Compound  Symmetry  System  measured  Functional  Result
Ge1 Mn3 Sc2  Ama2, #40  -  -  DFT-r2SCAN  bulk modulus 72 GPa
Ag2 Te4 W1  I-42m, #121  -  -  r²SCAN+rVV10  density 6.89 g/cm³; energy above competing phases 107 meV/atom; cohesive energy 3.49 eV/atom
B4 N4 O2 Ti1  P-1, #2  -  -  r²SCANh  calculated band gap 1.56 eV
Ni2GaSi2  P4/mmm  -  -  DFT-r2SCAN  density 6.46 g/cm³; cohesive energy 4.62 eV/atom; states at Fermi level 0.187 per eV per atom
CsIr4Ga2Si2  I4/mmm  -  -  r²SCAN+rVV10  density 10.60 g/cm³; energy above competing phases 149 meV/atom; cohesive energy 5.57 eV/atom; states at Fermi level 0.39 per eV per atom
Bi2Si2O7  Aea2  -  -  DFT-r2SCAN  density 6.12 g/cm³; energy above competing phases 47 meV/atom; cohesive energy 5.32 eV/atom
Na1 Sc1 Te2  R-3m, #166  -  band gap 1.2 eV (powder, optical absorption)  DFT-HSE06  calculated band gap 1.42 eV
CuAlZrSiN4  Pc  -  -  DFT-r2SCAN  net magnetic moment 0.00 μB/atom
orthorhombic yttrium nickelate  -  -  -  DFT-r2SCAN  calculated band gap 0.22 eV
Ba1 Cu2 Mg2 P4 Sr2  P-3, #147  -  -  DFT-HSE06  net magnetic moment 0.00 μB/atom
(11-21)-oriented Ba1 Pt5 surface  P6/mmm, #191  -  -  DFT-r2SCAN  surface energy 1.47 J/m2
O2 P1  Pnma, #62  -  -  HSE06+D3  net magnetic moment 0.00 μB/atom
Sn7Ge24TcTe32  R3m  -  -  r²SCAN+rVV10  calculated band gap 0.30 eV
Cu1 O5 V2  P-1, #2  -  -  r²SCAN+U  shear modulus 37 GPa; Young's modulus 99 GPa
C3 Mo1 V2  C2/m, #12  -  -  DFT-r2SCAN  bulk modulus 330 GPa
(111)-oriented As1 Ge1 Ni4 surface  Pnma, #62  non-spin-polarized  -  DFT-r2SCAN  work function 4.83 eV